Calculated properties

* triclinic C22H28Br2N4O2PdS2 [P-1, #2]: r2SCAN+rVV10 volume 10.1 A^3/atom
* monoclinic Rh3BiTe5 [P2/m, #10]: r2SCAN volume 24.3 A^3/atom
* monoclinic Ga2SrBa8 [C2/m, #12]: r2SCAN volume 51.3 A^3/atom
* monoclinic TaScMg2N4 [P2/m, #10]: r2SCAN volume 10.7 A^3/atom
* orthorhombic La3OS3 [Pnma, #62]: r2SCAN volume 23.2 A^3/atom
* monoclinic Li4CuMn3P4O16 [Pm, #6]: r2SCAN+U volume 10.6 A^3/atom
* hexagonal GaRhTa [P-62m, #189]: r2SCAN volume 15.2 A^3/atom
* monoclinic tripotassium hydrogen diselenate [C2/c, #15]: r2SCAN volume 15.4 A^3/atom; vs measured: volume 15.53 Å³/atom (diffraction)
* tetragonal Zn3Rh4Ta [P4/mmm, #123]: r2SCAN volume 13.9 A^3/atom
* Pt12CuIn3 [P4/mmm]: r2SCAN volume 15.8 A^3/atom
* orthorhombic YPS [Pnma, #62]: r2SCAN volume 19.7 A^3/atom
* monoclinic Na2S2O5 [P21/c, #14]: r2SCAN volume 14.9 A^3/atom; vs measured: volume 14.71 Å³/atom (153 K, diffraction)
* monoclinic Ir8Ca4As7 [P21/m, #11]: r2SCAN volume 18.6 A^3/atom; vs measured: volume 18.55 Å³/atom (diffraction)
* CaAg2SnS4 [I-42m]: r2SCAN+rVV10 volume 25.1 A^3/atom
* BaYCuTeSe2 [Cmcm]: r2SCAN+rVV10 volume 28.0 A^3/atom
* tetragonal MnCaPH [P4/nmm, #129]: r2SCAN volume 15.8 A^3/atom
* orthorhombic Bi2Zr3Sb [Cmcm, #63]: r2SCAN+rVV10 volume 24.5 A^3/atom
* hexagonal Al2Fe3Ge [P63/mmc, #194]: r2SCAN volume 13.1 A^3/atom
* Y3Fe4Ge4 [C2/m]: r2SCAN volume 17.8 A^3/atom
* BeCN2 [Cm]: r2SCAN+rVV10 volume 8.9 A^3/atom
* LiErO2 [I41/amd]: r2SCAN volume 12.3 A^3/atom; vs measured: volume 12.53 Å³/atom (diffraction)
* orthorhombic RhPd2Cs2S4 [Fmmm, #69]: r2SCAN+rVV10 volume 25.8 A^3/atom
* MgFeRh [P4/nmm]: r2SCAN volume 15.0 A^3/atom
* tetragonal Pt2TiCa [P4/mmm, #123]: r2SCAN volume 18.4 A^3/atom